Simulation summary

According to SevenNet-0 (machine-learned potential), InBa<sub>2</sub>NbO<sub>6</sub> (P4/mmm) has an elastic constant C44 of 65.03 GPa, a Poisson's ratio (Hill average) of 0.266, a longitudinal speed of sound in a polycrystal of 5.904 km/s, a transverse speed of sound in a polycrystal of 3.332 km/s and an elastic Debye temperature of 447.3 K.
According to GGA-PBEsol, a sheet of GaS (+1.6% uniaxial strain along a shortest lattice vector, other dimensions held) has a mean distance to the nearest neighbour of 2.333 Å, a height between the outermost atoms of 4.578 Å, a shortest distance from Ga to its first shell of neighbours of 2.333 Å and a longest distance from Ga to its first shell of neighbours of 2.433 Å.
According to HSE06@PBE, a 2D sheet of Sb<sub>2</sub>SeTe<sub>2</sub> has an electron affinity of 4.22 eV.
At the r²SCAN+D3(BJ) level, Ga<sub>7</sub>AlP<sub>8</sub> (P-4m2) shows a calculated smallest direct gap of 1.821 eV.
According to GGA-PBE, Si (C2/m) (+2.4% uniaxial strain along [100]) has a hole mass (harmonic mean over directions) of 0.246 m_e, an energy relative to the unstrained cell of 4.479 meV/atom and a uniaxial stress, positive in tension of 2.839 GPa. Experimentally, unstrained Si (Fd-3m) has a hole mass of 0.55 m_e.
According to GGA-PBEsol, WAl5 (P6322) (+1.6% uniaxial strain along [0001]) has a density of states within about 0.4 eV of the Fermi level of 0.186 states/eV per atom.
According to GGA-PBEsol, CsRbGe<sub>2</sub>I<sub>6</sub> (Pm) has a transverse speed of sound in a polycrystal of 0.858 km/s and an elastic Debye temperature of 82.58 K.
According to AM05, MgF<sub>2</sub> (Imma) (C2/m before relaxation) (remark: doubtful: it includes the strain energy of another functional's geometry) has an energy relative to the Pa-3 structure of 33.46 meV/atom.
At the GGA-PBE level, Ca2HfO4 (Pbam) shows a calculated smallest direct gap of 3.852 eV.
At the GGA-PBE level, CsFeS2 (Immm) (+1.5% uniaxial strain along [010], other dimensions held) (remark: doubtful: it relaxed to a cell whose proportions differ from the given one's by over 8%) shows a hole mass (harmonic mean over directions) of 1.882 m_e, a largest spin moment on one atom of 2.698 μB, an energy relative to the unstrained cell of 0.652 meV/atom and a uniaxial stress, positive in tension of 0.448 GPa.
At the PBE+D3(BJ) level, In2GaBi3 (C222) (+1.6% biaxial strain in the (100) plane) shows a density of states within about 0.4 eV of the Fermi level of 0.366 states/eV per atom.
At the GGA-PBEsol level, Hf<sub>3</sub>ZrO<sub>8</sub> (P-1) (P-1-ordered, unlike-pair fraction 46%) shows a volume of 11.4 Å³ per atom.
At the SevenNet-l3i5 (machine-learned potential) level, Ga<sub>3</sub>Al<sub>2</sub>As<sub>4</sub>Sb (R3m) ((0001)-plane biaxial strain: +2.4%, cell clamped out of plane) shows an energy relative to the unstrained cell of 11.81 meV/atom and a mean in-plane stress, positive in tension of 2.980 GPa.
According to r²SCAN, MnCoB<sub>2</sub> (Pmn2<sub>1</sub>) has a density of states within about 0.2 eV of the Fermi level of 0.339 states/eV per atom, a spin polarisation near the Fermi level of -47.42 % and a largest spin moment on one atom of 2.380 μB.
According to GGA-PBEsol, WMo<sub>3</sub>N<sub>4</sub> (P2/m) (under uniaxial strain of +0.5% in the [010] direction) has a density of states within about 0.2 eV of the Fermi level of 0.436 states/eV per atom, an energy relative to the unstrained cell of 0.312 meV/atom and a uniaxial stress, positive in tension of 2.483 GPa.
At the PET-MAD-S 1.6 (machine-learned potential) level, MgZn (P-6m2) (-0.75% (0001) biaxial strain) shows a volume of 17.8 Å³ per atom.
At the HSE level, Sr<sub>3</sub>ZrTiRuO<sub>9</sub> (P3m1) (under uniaxial strain of -2.4% in the [0001] direction) (remark: doubtful: the cells may be in different spin or electronic states, so their differences needn't come from the stated change) shows a largest spin moment on one atom of 1.152 μB.
At the optB88-vdW level, Nb<sub>5</sub>Ti<sub>3</sub>N<sub>8</sub> (P2/m) (-3% [010] uniaxial strain, lateral dimensions fixed) (remark: doubtful: the average over energy may be far from the value at the Fermi level itself, and can even change the other way) shows a density of states within about 0.4 eV of the Fermi level of 0.435 states/eV per atom.
At the GGA-PBE level, GeSi<sub>5</sub> (Pmma) shows a lowest optical phonon at the zone centre (negative if imaginary) of 82.49 cm⁻¹.
At the GGA-PBEsol level, Li<sub>4</sub>ZrTiSi<sub>2</sub>O<sub>10</sub> (P4mm) (+2.4% (001) biaxial strain) shows a calculated band gap of 3.13 eV.
At the GGA-PBE level, Zn2SSe (P63mc) shows an energy of formation of -0.79 eV per atom.
At the GGA-PBEsol level, CaMgW<sub>2</sub>S<sub>8</sub> (I-4) shows a density of 4.271 g/cm³, a mean distance to the nearest neighbour of 2.294 Å, a lattice constant a of 5.954 Å, a lattice constant c of 15.11 Å and a mean distance from the S site to its first shell of neighbours of 2.201 Å.
According to r²SCAN+D3(BJ)-ATM, delta-MoN (P6<sub>3</sub>mc) (under uniaxial strain of -2% in the [0001] direction) has a volume of 9.9 Å³ per atom. Experimentally, unstrained MoN (P63mc) has a volume of 10.01 Å³/atom (diffraction).
According to rVV10, β-MgCl<sub>2</sub> has a calculated smallest direct gap of 5.108 eV. Experimentally, MgCl2 (R-3m) has a band gap of 9.2 eV.